Calculated properties

| Formula | Symmetry | Case | measured | Functional | Remark | Result |
|---|---|---|---|---|---|---|
| defect chalcopyrite CdAl2S4 | I-4 | at 4 GPa | - | DFT (PBE) | doubtful | hole effective mass (harmonic mean over directions) 0.616 m0 |
| LiAgF2 | R-3m | - | - | SevenNet-0 (machine-learned potential) | - | cell volume per atom 12.8 Å³/atom |
| LiIn3 | Pm-3m | - | - | DFT (PBE) | - | cell volume per atom 24.1 Å³/atom |
| Pd3Fe | Pm-3m | same cell size and shape as Ni3Fe | unstrained Pd3Fe (Cu3Au (L1_2) type, ordered, Pm-3m): ordered moment = 3 μB (for Fe, extrapolated to 0 K, neutron diffraction and magnetization) | DFT (PBE) | - | density of electronic states g(E) within roughly 0.2 eV on either side of the Fermi level 0.928 states/eV per atom; mean Fermi velocity ⟨v_F⟩ 3.138 10⁵ m/s; electron spin polarization in an energy window around E_F -52.24 %; largest atomic spin magnetic moment 2.813 Bohr magnetons |
| Bi8Te9 | R-3m | under uniaxial strain of +1.5% in the [11-20] direction | unstrained Bi8Te9 (R-3m): volume = 34.02 Å³/atom (diffraction) | PBE+D3(BJ) | - | cell volume per atom 33.9 Å³/atom |
| PbCdSSe | R3m | biaxially strained by +1.5% in the (0001) plane | - | r²SCAN+rVV10 | - | strain along the (0001) plane normal -0.999 % |
| ordered Cd0.5Zn0.5S | P-4m2 | at a pressure of 4.5 GPa | - | DFT (PBEsol) | - | effective mass of electrons 0.15 m0 |
| MgCu3O4 | Amm2 | - | - | r2SCAN meta-GGA | - | cell volume per atom 12.0 Å³/atom |